Calculated properties

Al2GaAs3 (space group I-4m2) / SCAN / hole mass (harmonic mean over directions): 0.208 m_e
Ru4Ge3Pb (space group R3) / PBE (remark: doubtful: it includes the strain energy of another functional's geometry) / energy of formation: 0.0 eV per atom
LaLuNb2O8 (space group C2) / LDA / mean distance from the Lu site to its 8 nearest neighbours: 2.314 Å
GaN, freestanding sheet / WC / theoretical smallest direct gap: 2.503 eV
WMn3Zn4 (space group P4/mmm) / PBE / net moment: 1.2 μB per atom
Al3PAsSb (space group P3m1) / PET-OMAD-S+D3(BJ) (machine-learned potential) / shear modulus (Hill average): 32.02 GPa / Young's modulus (Hill average): 83.20 GPa / elastic constant C11: 113.9 GPa / elastic constant C12: 48.40 GPa / elastic constant C13: 40.40 GPa / elastic constant C33: 136.4 GPa
TiTaSiGe (space group Pmmm), ε_biax = -1% in the (001) plane / PBE / longest distance from Ti to its first shell of neighbours: 2.591 Å / strain normal to the (001) plane: 0.990 %
Rb2YV5O15 (space group Cmmm) / r²SCAN / net moment: 0.0 μB per atom
Ni2GaBi (space group Pmn21) / MACE-MPA-0 (machine-learned potential) / shear modulus (Hill average): 26.93 GPa / Young's modulus (Hill average): 73.23 GPa
ZnSbAsO (space group P4/nmm), under 12 GPa pressure / r²SCAN / change in volume: -10.75 %
Li4Nb3V5O16 (space group Cm) / r²SCAN / net moment: 0.1 μB per atom
GaP / PET-OMat-S (machine-learned potential) / shear modulus (Hill average): 49.76 GPa / Young's modulus (Hill average): 122.3 GPa / elastic constant C11: 122.1 GPa / elastic constant C12: 51.54 GPa / elastic constant C44: 62.67 GPa / Poisson's ratio (Hill average): 0.229 [measured: shear modulus = 55.3 GPa (isotropic average of measured elastic constants), Young's modulus = 139 GPa (polycrystal, 298 K), C11 = 140.5 GPa (298 K), C12 = 62 GPa (zincblende, 300 K), C44 = 71.6 GPa (zincblende), Poisson's ratio = 0.244 (isotropic average of measured elastic constants)]
PtFeRu2O6 (space group Cmmm) / r²SCAN / largest spin moment on one atom: 3.670 μB
ZrNCl, freestanding sheet, -1.2% in-plane biaxial strain / WC (remark: without LO-TO splitting) / top optical phonon: 686 cm⁻¹
GaAlAsBi (space group I212121), ε_biax = -1% in the (001) plane / PBE0 / theoretical band gap: 1.3 eV
BiNbBr8 (space group C2/m), -1.5% biaxial strain in the (001) plane / HSE06@PBE / theoretical band gap: 1.5 eV
LiZn2 (space group P6/mmm) / PET-OMAD-S (machine-learned potential) / shear modulus (Hill average): 30.87 GPa / Young's modulus (Hill average): 79.14 GPa / elastic constant C11: 136.2 GPa / elastic constant C12: 34.12 GPa / elastic constant C13: 23.02 GPa / elastic constant C33: 114.8 GPa
CdMnSe2 (space group C2/m), ε_biax = +0.5% in the (010) plane / PBE / largest spin moment on one atom: 4.581 μB
In2AlTe2S2 (space group P3m1), at 1.5 GPa / optB88-vdW / density of states at the Fermi level: 0.431 states/eV per atom
Ge3Sn3N8 (space group R-3m), ε_biax = -2% in the (11-20) plane / SevenNet-l3i5 (machine-learned potential) / volume: 12 Å³ per atom
Mo4Cr4CN7 (space group P3m1), ε_biax = +1.6% in the (0001) plane / PBE (remark: doubtful) / strain normal to the (0001) plane: -0.800 %
TiSnS4 (space group I-4), -1.5% [001] uniaxial strain / LDA / volume: 24 Å³ per atom
MoSSe (space group P-6m2), +2% biaxial strain in the (0001) plane / PBE+D3(BJ) / theoretical smallest direct gap: 0.660 eV
MgCuAl4O8 (space group F-43m) / PBE / energy of formation: -2.6 eV per atom
Ti2InC (space group P63/mmc) / PBEsol / energy of formation: -0.8 eV per atom
Gd3Pt2Al2 (space group Pbcm) / PBE+U / volume: 23 Å³ per atom
Ti2IrCu (space group P4/mmm) / PBEsol / energy of formation: -0.5 eV per atom
MgZnSi2O6 (space group R3) / PBEsol / density: 4.501 g/cm³ / mean distance to the nearest neighbour: 1.817 Å / lattice constant a: 4.750 Å / lattice constant c: 13.70 Å / mean distance from the Si site to its 6 nearest neighbours: 1.799 Å
MnNi2Ge (space group Fm-3m), in the MnNi2Sb lattice / PBEsol / bulk modulus: 93 GPa
TiPbS2Se2 (space group P3m1), ε_biax = +1.5% in the (0001) plane, all other strains zero / rev-vdW-DF2 / mean distance to the nearest neighbour: 2.627 Å / shortest distance from Ti to its first shell of neighbours: 2.474 Å / longest distance from Ti to its first shell of neighbours: 2.639 Å
WMoO6 (space group Cmm2) / HSE06@PBE / theoretical smallest direct gap: 2.742 eV
Be3HgS2Se2 (space group R3m) / PET-OMat-S (machine-learned potential) (remark: without LO-TO splitting) / top optical phonon: 602 cm⁻¹